Cu₂YLaO₂Te₂ [P4mm]; B1WC; calculated Eg^dir 2.420 eV
IrLiS₂ [P3̄m1]; DFT-r2SCAN (remark: doubtful); me* 0.58 m0
half-Heusler NbIrGe [F-43m], -1.5% uniaxial strain along [111]; DFT-PBEsol; cell volume per atom 17.5 Å³/atom; vs measured: unstrained NbIrGe (Pnma): volume 15.52 Å³/atom (diffraction)
Pd₂Ta [I4/mmm]; DFT-r2SCAN; ΔEf -0.45 eV atom⁻¹
Zn₃Al [R3̄m], under biaxial strain of +1.5% in the (0001) plane; DFT-r2SCAN; wavenumber of the lowest-lying optical phonon at the Brillouin zone centre (negative if imaginary) 100.7 1/cm
PdRaBr₆ [R3̄m]; DFT-HSE06; calculated Eg^dir 0.987 eV
AlCdIr₂ [Cmmm]; r²SCAN+SOC; mean density of states in a window of roughly ±0.4 eV centred on EF 0.434 states/eV per atom
Mg2NbPd2Au [I4/mmm]; PET-OMat-S (machine-learned potential); speed of sound (shear waves, polycrystal) 2.326 km s⁻¹; Debye temperature (elastic) 303.2 K
AlGa₂N₂As [P3m1]; DFT-HSE06; ΔEf -0.42 eV atom⁻¹
TlLi₂AsI₆ [R3̄]; MACE-MPA-0 (machine-learned potential); bulk modulus B 11 GPa
CsNaSeO₄ [I4̄]; DFT-PBEsol; cell volume per atom 23.2 Å³/atom
Mo3N2 [R-3c]; DFT-HSE06; calculated E_gap 0.00 eV
Fe4Al3Ge [Im-3m]; DFT-r2SCAN; mean density of states in a window of roughly ±0.4 eV centred on EF 0.645 states/eV per atom; degree of spin polarisation around EF -64.75 %; largest atomic spin magnetic moment 0.604 Bohr magnetons; energy relative to the composition-weighted average of FeAl and FeGe in their Pm3̄m forms -57.51 meV atom⁻¹
Mn₂V [C2/m], constrained to the VMo₂ lattice; DFT-r2SCAN (remark: doubtful; without LO-TO splitting); highest phonon wavenumber at q = 0 (without LO–TO splitting) 274 1/cm
Ti4RhPd [P4/mmm], -3% biaxial strain in the (001) plane, other dimensions held; SCAN; mean density of states in a window of roughly ±0.2 eV centred on EF 0.548 states/eV per atom
B2 MnNi [Pm3̄m], uniaxial strain ∥ [001]: +3%; BLYP; cell volume per atom 13.0 Å³/atom; vs measured: unstrained MnNi (Pm-3m): volume 13.23 Å³/atom (diffraction)
Ga₂AlIn₂P₄As [Cm]; DFT-r2SCAN; average distance from Al to its 4 nearest neighbors 2.389 Å; average distance from Ga to its 4 nearest neighbors 2.398 Å
Al₂PtMo [P4/mmm]; DFT-HSE06 (remark: doubtful: differences from other cells or methods may come from unequal k-meshes, smearings or other settings); VRH shear modulus G 82.58 GPa; Young's modulus E in the Hill approximation 217.4 GPa; elastic tensor component C11 288.7 GPa; elastic tensor component C12 182.8 GPa; elastic tensor component C13 139.5 GPa; elastic tensor component C33 278.4 GPa
Al₄NP₂As [Pm]; DFT-PBEsol; bulk modulus B 95 GPa
silver(I) fluoride (AgF) [P6₃/mmc], biaxially strained by +2.4% in the (0001) plane, cell otherwise fixed; DFT-r2SCAN; E_strained − E_unstrained 6.271 meV atom⁻¹; avg. in-plane stress (+ = tension) 2.790 GPa
disodium oxide (Na₂O) [P4₂/mnm]; DFT (LDA); calculated E_gap 1.15 eV
CsRbI₂Se₆ [Pm]; DFT-r2SCAN (remark: doubtful: the gap is so narrow that the bands may be inverted); me* 0.33 m0
Zn₆S₃SeTe₂ [P3m1]; GW (G0W0 from r²SCAN); calculated E_gap 1.43 eV
Ti₃Zr₃Te₄ [Amm2]; BEEF-vdW; mean density of states in a window of roughly ±0.4 eV centred on EF 0.825 states/eV per atom; energy relative to the composition-weighted average of Zr₃Te₂ and Ti₃Te₂ in their I4/mmm forms 32.26 meV atom⁻¹
AuCaBaSb [F4̄3m]; DFT-PBEsol; elastic tensor component C44 9.77 GPa; polycrystalline Poisson's ratio ν (Hill average) 0.342; isotropic aggregate VP 2.998 km s⁻¹; speed of sound (shear waves, polycrystal) 1.468 km s⁻¹; Debye temperature (elastic) 158.9 K
SnZr₃H [Pm3̄m]; BEEF-vdW; wavenumber of the lowest-lying optical phonon at the Brillouin zone centre (negative if imaginary) 143.8 1/cm
half-Heusler SnCuMg; DFT-r2SCAN; mean density of states in a window of roughly ±0.2 eV centred on EF 0.334 states/eV per atom; ⟨vF⟩ 10.22 10⁵ m/s; intraband plasma frequency ωp (isotropic average) 7.105 eV; directionally averaged resistivity–mean free path product 10.77 10⁻¹⁶ Ω m²
Ba2In2O5 [Ima2]; DFT-HSE06; calculated Eg^dir 2.203 eV; vs measured: optical gap 2.94 eV (at an unstated temperature, by diffuse reflectance spectroscopy, on a polycrystal)
BaSiF6 [R-3]; PET-MAD-S 1.6 (machine-learned potential); wavenumber of the lowest-lying optical phonon at the Brillouin zone centre (negative if imaginary) 76.05 1/cm
AlGa₂In₃P₆ [Pmm2]; DFT-PBEsol (remark: without LO-TO splitting); highest phonon wavenumber at q = 0 (without LO–TO splitting) 427 1/cm
Ga₂FeSi [P6₃/mmc]; DFT-HSE06 (remark: doubtful: the cell is unstable against strain in DFT); elastic tensor component C11 172.4 GPa; elastic tensor component C12 268.2 GPa; elastic tensor component C13 65.83 GPa; elastic tensor component C33 258.5 GPa; elastic tensor component C44 24.33 GPa
InKO₂ [P6₃/mmc]; optPBE-vdW; elastic tensor component C33 157.8 GPa; elastic tensor component C44 36.63 GPa; polycrystalline Poisson's ratio ν (Hill average) 0.274; isotropic aggregate VP 5.431 km s⁻¹; speed of sound (shear waves, polycrystal) 3.029 km s⁻¹; Debye temperature (elastic) 406.5 K